Calculated properties

According to GGA-PBE, LaBiGa2O6 (P4/mmm) (at 10 GPa) has an average volume per atom of 11.4 Å^3/atom.

At the CHGNet 0.3.0 (machine-learned potential) level, SnPbO3 (Amm2) (-1.2% biaxial strain in the (001) plane) shows an average volume per atom of 14.2 Å^3/atom. When unstrained SnPbO3 (Fd-3m) is measured, the volume is 15.39 Å³/atom (diffraction).

According to PBE+D3, CdCl2 (R-3m) (+3% biaxial strain in the (0001) plane) (remark: doubtful) has an orientationally averaged effective hole mass (harmonic average) of 1.429 m_0.

According to LAK, TaVN2 (Pmm2) has a density of states within about 0.2 eV of the Fermi energy of 0.058 states/eV per atom.

At the PBE+D3(BJ) level, AuCuBr2 (P-4m2) (on the lattice of AgCuBr2) (remark: doubtful: the gap is so narrow that the bands may be crossed or inverted) shows a theoretical smallest valence-to-conduction band gap at the same k-point of 0.111 eV.

According to Tersoff (force field), ordered Ge0.625Si0.375 (Cm) (+4.5% uniaxial strain along [100], other dimensions held) has a strain energy per atom of 22.19 meV per atom and a uniaxial stress σ (positive in tension) of 7.069 GPa.

At the GGA-PBE level, Ba2TiRuO6 (P4/mmm) (+0.5% biaxial strain in the (100) plane) shows an average volume per atom of 13.2 Å^3/atom.

At the GGA-PBE level, MnAu2 (I4/mmm) (on the lattice of BeAu2) shows a mean nearest-neighbour distance of 2.626 Å and an average nearest-neighbor distance at the 8-coordinate Mn site of 2.626 Å.

At the PET-OMat-S (machine-learned potential) level, HfTiVN3 (C2/m) shows an average volume per atom of 10.2 Å^3/atom.

According to GGA-PBE, rhombohedral GeSe (R3m) has a lowest optical-branch frequency at the BZ center (negative for an imaginary mode) of 97.37 cm⁻¹.

At the HSE level, WMoSe4 (P-6m2) (+4.5% biaxial strain in the (0001) plane, other dimensions held) shows a theoretical smallest valence-to-conduction band gap at the same k-point of 1.421 eV. In the lab, unstrained WMoSe4 (alloy, P63/mmc) shows a smallest direct gap of 1.56 eV (optical absorption at room temperature).

At the GGA-PBE level, Ni3Sb (Pm-3m) shows an average volume per atom of 13.0 Å^3/atom. Experimentally, Ni3Sb (Pmmn) has a volume of 13.02 Å³/atom (diffraction).